{"compound": "LiSn2As2", "space_group": "R-3m", "method": "r2SCAN meta-GGA", "formation energy [eV/atom]": -0.29}
{"compound": "Li2ClF3", "space_group": "C2/m, #12", "method": "r2SCAN+rVV10", "volume [Å³/atom]": 10.8}
{"compound": "B2 NiGa", "space_group": "Pm-3m", "system": "compare: structure", "method": "RPBE", "volume in RPBE [Å³ per atom]": 12.77, "formation energy in RPBE [eV per atom]": -0.332, "experiment": "volume = 12.02 Å³/atom (diffraction), formation enthalpy = -89.7 kJ/mol (give or take 0.02, by high-temperature direct synthesis calorimetry)"}
{"compound": "α-PdCl2", "space_group": "Pnnm", "method": "derived from HSE06 and from r2SCAN's bands fitted to HSE06's (with spin-orbit coupling)", "calculated band gap with spin-orbit coupling [eV]": 2.33}
{"compound": "AcPdGe2Si", "space_group": "I4mm, #107", "method": "r2SCAN meta-GGA", "phonon-limited resistivity at 300 K [μΩ cm]": 15.7}
{"compound": "HgIn2Se2", "space_group": "P-6m2", "method": "r2SCAN+rVV10", "density [g/cm³]": 6.36, "energy above competing phases [meV/atom]": 56, "cohesive energy [eV/atom]": 2.76}
{"compound": "YBi(BO3)2", "space_group": "R32, #155", "method": "r2SCAN meta-GGA", "volume [Å³/atom]": 12.5}
{"compound": "Pd3Hg", "space_group": "I4/mmm, #139", "method": "r2SCAN+rVV10", "volume [Å³/atom]": 15.9}
{"compound": "lead zirconate", "space_group": "R3c, #161", "method": "r2SCAN meta-GGA", "largest coupling of a longitudinal thickness vibration [%]": 38.3, "largest longitudinal piezoelectric strain coefficient [pC/N]": 57.4, "largest longitudinal piezoelectric stress coefficient [C/m²]": 6.15, "largest transverse coefficient e31,f of a clamped film [C/m²]": 3.11, "largest longitudinal piezoelectric voltage coefficient [mV m/N]": 69.0, "largest harvesting figure e31,f²/ε [GPa]": 19.5}
{"compound": "K2ZnSiO4", "space_group": "I-4, #82", "method": "DFT-LDA", "net magnetic moment [μB/atom]": 0.00}
{"compound": "Nb7Ru", "space_group": "Im-3m, #229", "method": "DFT (PBE)", "formation energy [eV/atom]": -0.11}
{"compound": "GaSbO3", "space_group": "Pc, #7", "method": "r2SCAN meta-GGA", "density [g/cm³]": 5.51, "energy above competing phases [meV/atom]": 60, "cohesive energy [eV/atom]": 4.47}
{"compound": "RbIr4Si3", "space_group": "P4/mmm, #123", "system": "wavelength: 633, thickness: 10", "method": "r2SCAN, for the best-conducting or the mean polarisation", "energy of the lowest plasmon for the best-conducting or the mean polarisation [eV]": 16.92}
{"compound": "ScHfTi2N4", "space_group": "P63/mmc", "method": "r2SCAN meta-GGA", "width of the hyperbolic range of photon energy [eV]": 0.00, "chroma C*": 38, "lightness L*": 75, "redness a*": 9, "yellowness b*": 37, "least plasma energy over polarisations [eV]": 3.52}
{"compound": "YMg2Ni", "space_group": "Cmcm, #63", "method": "r2SCAN meta-GGA", "share of sunlight that a flat surface absorbs [%]": 35, "plasmonic quality −ε1/ε2 at 633 nm": 0.25, "reflectance at 633 nm [%]": 61, "transmittance of daylight through a film 10 nm thick [%]": 21, "contrast of the reflectance between polarisations at 633 nm [points]": 3, "ratio of the second-greatest to the greatest of the three principal plasma energies": 0.75}
{"compound": "BaIr2", "space_group": "P6/mmm, #191", "method": "r2SCAN+rVV10", "spin polarisation of the current, negative for the minority spin [%]": 0.0, "root-mean-square Fermi velocity [10⁵ m/s]": 3.85, "lowest plasma frequency of any direction [eV]": 1.04, "resistivity times mean free path [10⁻¹⁶ Ω m²]": 14.4, "resistivity times mean free path, along the best axis [10⁻¹⁶ Ω m²]": 9.9, "resistivity times mean free path, along the worst axis [10⁻¹⁶ Ω m²]": 150.5}
{"compound": "LiCdScO3", "space_group": "Imm2, #44", "method": "HSE06 hybrid DFT", "formation energy [eV/atom]": -2.37}
{"compound": "Zr3TiGe2O12", "space_group": "C2, #5", "method": "r2SCAN meta-GGA", "formation energy [eV/atom]": -3.05}
{"compound": "ScGe", "space_group": "Cmcm", "method": "r2SCAN meta-GGA", "formation energy [eV/atom]": -0.90}
{"compound": "Si3AsP2Cl3", "space_group": "P31m", "method": "r2SCAN meta-GGA", "electron mass in the lightest direction [mₑ]": 0.23, "electron mass in the heaviest direction [mₑ]": 4.92, "density-of-states mass of the electrons [mₑ]": 2.69, "electrons' distance to the next band at their edge [eV]": 0.99, "electrons' least distance to the next band, among the states near their edge [eV]": 0.53, "hole mass in the lightest direction [mₑ]": 0.59}
{"compound": "Zr3AlC2 MAX phase", "method": "PBEsol, at 300 K with vibrations", "volume at 300 K with vibrations by PBEsol [Å³ per atom]": 15.76}
{"compound": "SrHg3Pb", "space_group": "I4mm, #107", "method": "r2SCAN meta-GGA", "net magnetic moment [μB/atom]": 0.00}
{"compound": "Li4Tl3Pb", "space_group": "Im-3m, #229", "method": "r2SCAN meta-GGA", "volume [Å³/atom]": 20.9}
{"compound": "BaAl4", "space_group": "I4/mmm, #139", "method": "r2SCAN meta-GGA", "phonon-limited resistivity at 300 K [μΩ cm]": 24.3}